r2SCAN predicts that HfIr (P4/mmm) (in the NbIr lattice) has an average DOS within approximately ±0.2 eV of the Fermi level of 0.672 states/eV per atom, an average Fermi velocity of 6.987 10⁵ m/s, a Hill-averaged shear modulus G_H of 70.58 GPa, a polycrystalline Young's modulus (Hill) of 196.7 GPa, a C11 of 506.6 GPa and a C12 of 153.6 GPa.
PBEsol gives MnAl2 (P4/mmm) an a-axis lattice constant of 4.205 Å, a length of lattice vector c of 2.645 Å, a theoretical density of 3.867 g cm⁻³ and an average nearest-neighbor distance of 2.484 Å.
r²SCANh gives PbCdSeTe (P2/m) a calculated electronic band gap of 0.4 eV.
PBEsol predicts that TiNb3Ga4 (Pmm2) ((001) in-plane biaxial strain of +1%) has a volume per atom of 16 Å³/atom.
r²SCAN+rVV10 gives ordered Al0.8In0.2P0.4Sb0.6 (Imm2) (under uniaxial strain of +1.5% in the [001] direction) a directional harmonic mean hole mass ⟨1/m_h*⟩⁻¹ of 0.233 m0.
r2SCAN gives MgCd2Y3Au2Ag (Amm2) (Amm2-ordered, unlike-pair fraction 67%) an a-axis lattice constant of 3.977 Å, a cell length b of 13.39 Å, a length of lattice vector c of 7.655 Å, a theoretical density of 8.290 g cm⁻³ and an average nearest-neighbor distance of 2.879 Å.
r2SCAN predicts that Pd2B (Pnnm) (under uniaxial strain of -2.4% in the [010] direction) has a volume per atom of 13 Å³/atom. In experiments on unstrained Pd2B (Pnnm), the volume is 12.47 Å³/atom (diffraction).
r2SCAN predicts that In2Au4BiSb (Amm2) (under uniaxial strain of +0.8% in the [010] direction) has a longest In–neighbour distance in the first coordination sphere of 3.237 Å and an avg. transverse strain ε_T of -0.323 %.
PBEsol predicts that ScAg3 (P4/nmm) has a volume per atom of 18 Å³/atom.
r²SCAN+D3(BJ) predicts that Y2S2Se (R-3m) has a lowest q = 0 optical phonon frequency ν_opt (minus sign if imaginary) of 66.50 cm⁻¹.
PET-MAD-S 1.6 (machine-learned potential) predicts that V10Si6C (P-31m) has a C44 of 136.9 GPa, a Poisson's ratio (Voigt–Reuss–Hill average) of 0.202, a longitudinal sound velocity v_l (polycrystalline) of 8.291 km s⁻¹, a transverse sound velocity v_t of the polycrystalline aggregate of 5.069 km s⁻¹ and a Debye temperature derived from elastic moduli of 721.7 K.
r2SCAN gives A15 Mo3Pt (Pm-3n) (+2% biaxial strain in the (001) plane) an average DOS within approximately ±0.2 eV of the Fermi level of 1.054 states/eV per atom, a strain energy of 19.80 meV per atom and an average in-plane stress (σ_xx + σ_yy)/2 (tensile > 0) of 10.24 GPa.
r2SCAN predicts that CrMnRh4Al2 (P4/mmm) has a volume per atom of 14 Å³/atom.
r²SCAN+D3(BJ) predicts that SeS2 (R-3m) has a volume per atom of 21 Å³/atom.
HSE06+D3 gives NbS3-I (P-1) ((001) in-plane biaxial strain of +1.6%) a longest S–neighbour distance in the first coordination sphere of 2.679 Å and a strain component in the direction normal to (001) of -0.976 %.
r2SCAN predicts that Zr2IrRu3 (R-3m) ((0001) in-plane biaxial strain of +0.75%) (remark: doubtful: the average over energy may be far from the value at the Fermi level itself, and can even change the other way) has an average DOS within approximately ±0.2 eV of the Fermi level of 1.097 states/eV per atom.
HSE06 predicts that ordered LaTa0.5Nb0.5O4 (C2) ((100) in-plane biaxial strain of -1.6%) (remark: doubtful) has a CBM effective mass of 1.15 m0.
HSE06+D3(BJ) gives oxammite (C2H10N2O5) (at 4 GPa) a calculated minimum vertical band gap of 5.020 eV.
PET-MAD-S 1.6+D3(BJ) (machine-learned potential) predicts that CuAl2PSe2 (I-4m2) has a C44 of 43.54 GPa, a Poisson's ratio (Voigt–Reuss–Hill average) of 0.303, a longitudinal sound velocity v_l (polycrystalline) of 5.388 km s⁻¹, a transverse sound velocity v_t of the polycrystalline aggregate of 2.864 km s⁻¹ and a Debye temperature derived from elastic moduli of 346.0 K.
HSE06 predicts that PtC2O4 (P21/c) has a photon energy at which the absorption coefficient reaches 10 μm⁻¹ of 3.008 eV, a reflectance at 589 nm of 13.11 %, a refractive index n (λ = 589 nm) of 2.135, an extinction coefficient at 589 nm of 0.000, a refractive index n (λ = 193 nm) of 2.693 and an extinction coefficient at 193 nm of 0.991.
PBEsol predicts that LuPd3 (Pm-3m) has an average DOS within approximately ±0.2 eV of the Fermi level of 0.645 states/eV per atom, an average Fermi velocity of 3.867 10⁵ m/s, a Hill-averaged shear modulus G_H of 67.42 GPa, a polycrystalline Young's modulus (Hill) of 177.0 GPa, a C11 of 216.5 GPa and a C12 of 128.0 GPa.
PBEsol predicts that ScInGa2O6 (Imm2) has a volume per atom of 11 Å³/atom.
mBEEF predicts that ordered Sn2CdS1.5Te1.5 (P3m1) has an average DOS within approximately ±0.4 eV of the Fermi level of 0.099 states/eV per atom.
SevenNet-0 (machine-learned potential) predicts that Lu2BiO2 (I4/mmm) has a lowest q = 0 optical phonon frequency ν_opt (minus sign if imaginary) of 37.43 cm⁻¹.
rVV10 predicts that C4H8N10O8 (P-1) ((010) in-plane biaxial strain of +1.6%) has a volume per atom of 10 Å³/atom. As measured, unstrained C4H8N10O8 (P-1) has a volume of 9.79 Å³/atom (296 K, diffraction).
PBEsol+U gives MgGd3O (R-3m) an average DOS within approximately ±0.4 eV of the Fermi level of 0.733 states/eV per atom and a largest local magnetic moment (spin contribution) of 7.003 Bohr magnetons.
RPA@r²SCAN gives Tl2TeO2F4 (I4/m) an E_form of -1.7 eV per atom.
LDA predicts that NaCrHfTe4 (Cm) (remark: doubtful: the gap is so narrow that the bands may be crossed or inverted) has a calculated electronic band gap of 0.1 eV.
HSE06+D3(BJ) gives C14H4Te12 (P-1) a calculated electronic band gap of 0.9 eV.
vdW-DF2 predicts that ordered Zn0.4Cd0.6S0.6Se0.4 (Imm2) (remark: doubtful: it includes the strain energy of another functional's geometry) has an E_form of -0.9 eV per atom.
RPA@r²SCAN gives SnSe (Pm-3m) an E_form of -0.2 eV per atom. Measurements on SnSe (Pnma) find a formation enthalpy of -88.7 kJ/mol (298.15 K).
BEEF-vdW predicts that Au5Sn4Bi (P3m1) has an average DOS within approximately ±0.2 eV of the Fermi level of 0.376 states/eV per atom.